Simulation summary

Ag1 Au4 (space group C2/m, no. 12), (110) slab, 3.4 Å film by rMS-RPBEl (remark: doubtful) => density of states within about 0.2 eV of the Fermi level 0.386 states/eV per atom
MgAgAs-type ErAuSn, (110) slab, 4.7 Å film by DFT-PBEsol => density of states within about 0.2 eV of the Fermi level 3.019 states/eV per atom, spin polarisation near the Fermi level -78.05 %, largest spin moment on one atom 2.426 μB
Au1 Ba2 Mg1, slab model of the (110) surface, about 8 Å thick (on the ordered crystal's own axes), with Ni for the outermost Au by rev-vdW-DF2 => density of states within about 0.2 eV of the Fermi level 1.064 states/eV per atom
Co1 Ir1 Si2 Sr1 (space group I-4m2, no. 119), (100) slab, 8.0 Å film by optB88-vdW => density of states within about 0.2 eV of the Fermi level 0.490 states/eV per atom
B1 Bi2 Sc4 (space group I4/mmm, no. 139), (001) slab, 15.0 Å film by HISS+SOC => density of states within about 0.2 eV of the Fermi level 0.623 states/eV per atom
Ag1 Au1 Mg2, slab model of the (110) surface, about 9 Å thick by PBEsol+SOC => density of states within about 0.2 eV of the Fermi level 0.338 states/eV per atom
Cs1 K1 O4 Pt2 (space group Amm2, no. 38) by optPBE-vdW => density of states within about 0.2 eV of the Fermi level 0.594 states/eV per atom
Ag1 Ca2 (space group I4/mmm, no. 139) by DFT-PBEsol => density of states within about 0.2 eV of the Fermi level 0.891 states/eV per atom, mean Fermi velocity 4.294 10⁵ m/s, shear modulus (Hill average) 14.84 GPa, Young's modulus (Hill average) 38.00 GPa, elastic constant C11 53.14 GPa, elastic constant C12 16.78 GPa
B1 Ba1 P1 Ru2 (space group I4mm, no. 107), (100) slab, 6.0 Å film by DFT-PBEsol => density of states within about 0.2 eV of the Fermi level 0.622 states/eV per atom
Nb2 Se4 V1 (space group C2/m, no. 12) by DFT (LDA) (remark: not the ground state) => density of states within about 0.2 eV of the Fermi level 0.440 states/eV per atom, spin polarisation near the Fermi level 42.62 %, largest spin moment on one atom 2.049 μB
Ag1 As2 Ce1 (space group P4/nmm, no. 129) by HSE03 => density of states within about 0.2 eV of the Fermi level 0.284 states/eV per atom, spin polarisation near the Fermi level 23.02 %, largest spin moment on one atom 0.916 μB [measured: Ag1 As2 Ce1 (orthorhombic HfCuSi2 derivative, Pbcm): ordered moment = 1 μB (powder, for Ce, neutron diffraction)]
Hf1 O4 V1, slab model of the (001) surface, about 10 Å thick ({110} on the underlying tetragonal axes) by DFT-PBEsol => density of states within about 0.2 eV of the Fermi level 0.323 states/eV per atom, spin polarisation near the Fermi level 100 %, largest spin moment on one atom 1.063 μB
CoMnS3 (space group P21/m) by DFT-HSE06 => density of states within about 0.2 eV of the Fermi level 0.229 states/eV per atom, spin polarisation near the Fermi level 100 %, largest spin moment on one atom 3.610 μB
Pt1 Sc2 Sn1 (space group P21/m, no. 11), (010) slab, 8.8 Å film by DFT-PBEsol => density of states within about 0.2 eV of the Fermi level 0.608 states/eV per atom
In1 Pd2 Sr1 (space group P63/mmc, no. 194), (11-20) slab, 9.2 Å film by DFT-PBEsol (remark: doubtful) => density of states within about 0.2 eV of the Fermi level 0.403 states/eV per atom
Sn1 Zr2 (space group P63/mmc, no. 194), (10-10) slab, 8.7 Å film by MS-B86bl => density of states within about 0.2 eV of the Fermi level 0.937 states/eV per atom
Au2 Ca1 Ga2 Sr1 (space group P-3m1, no. 164) by HISS => density of states within about 0.2 eV of the Fermi level 0.400 states/eV per atom
Mg5AgIn4 (space group P4/mmm) by DFT (LDA) => density of states within about 0.2 eV of the Fermi level 0.382 states/eV per atom
As4 Sc5 Se1 (space group I4/m, no. 87), (110) slab, 6.0 Å film by DFT-PBEsol => density of states within about 0.2 eV of the Fermi level 0.379 states/eV per atom
Nb2AuC (space group R3m), (11-20) surface, 9.4 Å film by DFT-r2SCAN => density of states within about 0.2 eV of the Fermi level 0.573 states/eV per atom
Cu1 Ir1 Mg4 (space group P4/mmm, no. 123) by DFT-r2SCAN => density of states within about 0.2 eV of the Fermi level 0.288 states/eV per atom
Pd2 Si2 Y1, slab model of the (100) surface, about 8 Å thick, with Ni for the outermost Pd by DFT-r2SCAN (remark: doubtful) => density of states within about 0.2 eV of the Fermi level 0.522 states/eV per atom
Al4 Nb1 Ni2 Ru3 (space group Amm2, no. 38) by r2SCAN-L => density of states within about 0.2 eV of the Fermi level 0.518 states/eV per atom
Hf3ZrC2N2 (space group C2/m), (010) surface, 4.9 Å film by DFT-r2SCAN => density of states within about 0.2 eV of the Fermi level 0.338 states/eV per atom